coesite (silicon dioxide) by r²SCAN -> BTE-calculated LTC along the a axis at 300 K using r2SCAN 9.39 W/(m K), BTE-calculated b-direction phonon thermal conductivity κ_ph at 300 K in r2SCAN 6.96 W/(m K), κ_L,c(300 K) from DFT (r2SCAN) + phonon BTE 9.23 W/(m K), Λ_50 at 300 K (phonon BTE, r2SCAN) 46.2 nm, κ_L (avg., isotopically pure, 300 K, r2SCAN-BTE) 9.06 W/(m K), 4ph scattering rate Γ_4ph normalised by the total rate for heat-carrying modes at 300 K (BTE with r2SCAN force constants) 15.0 %; vs experiment: SiO2 (P3221): thermal conductivity = 6.21 W/(m K) (in the basal plane, 300 K, TPRC recommended value from measurements); SiO2 (quartz, P3121): thermal conductivity = 10 W/(m K) (single crystal, along c, 300 K)
magnesium zinc sulfide MgZnS2 [Pmn21, no. 31] by r²SCAN -> bulk modulus B_0 68 GPa
Sr3CdO4 [Pm-3m] by r²SCAN -> heat of formation -2.51 eV per atom
CuGa2AsTe2 [I-4m2, no. 119] by Boltzmann equation in r2SCAN+rVV10 -> ratio of maximum to minimum directional lattice thermal conductivity at 300 K from the Boltzmann transport equation with the r2SCAN functional 1.63, lowest principal lattice thermal conductivity at 300 K from the phonon Boltzmann equation with r2SCAN force constants 9.78 W/(m K), mean fractional phonon linewidth ⟨Γ/ω⟩ at T = 300 K from vdW-corrected r²SCAN 0.8 %, BTE-calculated mean phonon thermal conductivity κ_ph at 300 K using the r²SCAN functional 13.88 W/(m K)